* Ni4GeSi3 (Pmc21): SevenNet-0 (machine-learned potential) V/N 12.6 Å³/atom
* TiWN (P3m1, trigonal): GGA-PBEsol density of states within about 0.2 eV of the Fermi energy 0.403 states/eV per atom, mean Fermi velocity ⟨vF⟩ 5.440 10⁵ m/s, G_VRH 142.0 GPa, isotropic Young's modulus in the Voigt–Reuss–Hill (VRH) scheme 363.1 GPa, elastic constant C11 485.6 GPa, elastic constant C12 129.1 GPa
* Nb6PtPd (P4/mmm), -1% biaxial strain in the (110) plane: PET-OMAD-S (machine-learned potential) V/N 16.7 Å³/atom
* Cu2GaAlO4 (P-3m1, trigonal), +2.4% biaxial strain in the (0001) plane, other dimensions held: GGA-PBEsol mean nearest-neighbour (NN) spacing 1.891 angstrom, d_min(Cu–first shell) 1.859 angstrom, longest Cu bond length in the first coordination shell 1.864 angstrom
* zincblende copper(I) bromide, +1% biaxial strain in the (001) plane: GGA-PBEsol (remark: without LO-TO splitting) highest-frequency Γ mode without LO–TO splitting 144 cm⁻¹ [experimental value: unstrained CuBr (F-43m): highest zone-centre phonon = 135 cm⁻¹ (77 K, inelastic neutron scattering)]
* WO3 (P-421m): GGA-PBE minimum optical phonon frequency ω_min at the Γ point (imaginary modes negative) 35.26 cm⁻¹
* Li2CoMn3O8 (R3m, rhombohedral), -0.5% biaxial strain in the (0001) plane: BLYP+U magnetic moment per atom 0.43 μB per atom
* ScGa2Al3N6 (Cm, monoclinic): r²SCAN E_f -1.30 eV per atom
* Cd5ZnO6 (P-3m1, trigonal): MACE-MPA-0 (machine-learned potential) V/N 13.0 Å³/atom
* AsSbSTe2, sheet: GGA-PBEsol E_f -0.09 eV per atom
* MnCoP (Pnma, orthorhombic), -1.5% biaxial strain in the (100) plane: GGA-PBEsol cell parameter a 5.857 angstrom, length of lattice vector b 3.361 angstrom, c 6.493 angstrom, density ρ 7.526 g/cm^3, mean nearest-neighbour (NN) spacing 2.210 angstrom, d_min(P–first shell) 2.133 angstrom [experimental value: MnCoP (Pnma): a = 5.96, b = 3.49, c = 6.717 Å (diffraction, on the paper's own axes)]
* MgLu2Ga (Fm-3m, cubic): MACE-MPA-0 (machine-learned potential) (remark: without LO-TO splitting) highest-frequency Γ mode without LO–TO splitting 199 cm⁻¹